Simulation summary

1. GeCrTe<sub>3</sub> (R-3), -2% biaxial strain in the (0001) plane: DFT-LDA net spin moment 0.6 Bohr magnetons per atom; vs measured: unstrained GeCrTe3 (layered van der Waals honeycomb, R-3): saturation moment per atom = 0.6 μB (single crystal, 2 K, isothermal magnetization)
2. Cs2AgTiF6 (Fm-3m), at 3 GPa: GGA-PBEsol net spin moment 0.1 Bohr magnetons per atom
3. EuBi<sub>3</sub> (P4/mmm), +1.5% biaxial strain in the (001) plane: WC net spin moment 0.0 Bohr magnetons per atom
4. KOsCa2O6 (Fm-3m): GGA-PBE net spin moment 0.1 Bohr magnetons per atom
5. Mn<sub>3</sub>Co<sub>3</sub>AsSbP (P-6): rev-vdW-DF2 net spin moment 1.1 Bohr magnetons per atom
6. Mn3AlC (Pm-3m): GGA-PBEsol net spin moment 0.7 Bohr magnetons per atom; vs measured: net moment = 0.72 μB/atom (extrapolated to 0 K, from the saturation magnetisation, on an induction-melted alloy)
7. SmRuSi (P4/nmm), +2.4% biaxial strain in the (001) plane, other dimensions held: GGA-PBEsol net spin moment 2.0 Bohr magnetons per atom; vs measured: unstrained SmRuSi (P4/nmm): saturation moment per atom = 0.05 μB (magnetization)
8. Cr<sub>3</sub>Mn<sub>3</sub>Zn<sub>2</sub>C<sub>2</sub> (P-4m2): GGA-PBE net spin moment 1.1 Bohr magnetons per atom
9. Mn<sub>2</sub>FeCo (P4/mmm): revPBE net spin moment 1.8 Bohr magnetons per atom
10. CrTiN<sub>2</sub> (P6<sub>3</sub>/mmc), on the lattice of CrMoN2: GGA-PBE net spin moment 0.4 Bohr magnetons per atom
11. LiNiTiO<sub>4</sub> (C2/c): r²SCAN net spin moment 0.1 Bohr magnetons per atom
12. dicobalt silicide (Pnma): GGA-PBEsol net spin moment 0.1 Bohr magnetons per atom
13. CoCu<sub>2</sub> (P-3m1), on the lattice of PtCu2: LDA (VWN) net spin moment 0.6 Bohr magnetons per atom
14. L10 CoPt (P4/mmm), spins alternating (100) planes: GGA-PBE net spin moment 0.0 Bohr magnetons per atom; vs measured: CoPt (P4/mmm): net moment = 1.2 μB/atom
15. lithium ferrophosphate (Pnma), -2% biaxial strain in the (001) plane: GGA-PBEsol (remark: not the ground state) net spin moment 0.6 Bohr magnetons per atom; vs measured: unstrained LiFePO4 (orthorhombic olivine, Pnma): saturation moment per atom = 0.6286 μB (single crystal, in a saturating field, 5 K, pulsed-field magnetization)
16. Ba<sub>2</sub>FeVO<sub>6</sub> (P4/mmm): GGA-PBE net spin moment 0.4 Bohr magnetons per atom
17. CoPd2Au2Cu (Pm), +2% biaxial strain in the (001) plane: GGA-PBE net spin moment 0.4 Bohr magnetons per atom
18. VNb<sub>2</sub>TaO<sub>8</sub> (P2/m): GGA-PBE (remark: doubtful) net spin moment 0.0 Bohr magnetons per atom
19. ScNbFe<sub>4</sub> (P-6m2): r²SCAN net spin moment 1.2 Bohr magnetons per atom; vs measured: Sc0.5Nb0.5Fe2 (alloy, P63/mmc): saturation moment per atom = 0.1433 μB (4 K, magnetometry)
20. ordered MnZr<sub>0.5</sub>Ti<sub>0.5</sub>O<sub>3</sub> (R3), +1.5% uniaxial strain along [1-100]: GGA-PBEsol net spin moment 0.0 Bohr magnetons per atom
21. chromic oxide (R-3c), -1% biaxial strain in the (10-10) plane: r2SCAN+rVV10 net spin moment 0.0 Bohr magnetons per atom
22. KCo<sub>2</sub>Hg<sub>9</sub> (P6/mmm), +2% uniaxial strain along [1-100]: GGA-PBEsol net spin moment 0.2 Bohr magnetons per atom
23. Li<sub>3</sub>Cr<sub>2</sub>Zn<sub>3</sub> (P4mm), +1.5% biaxial strain in the (001) plane, other dimensions held: DFT-LDA net spin moment 1.0 Bohr magnetons per atom
24. PbCrF5 (P21/c): r²SCAN net spin moment 0.0 Bohr magnetons per atom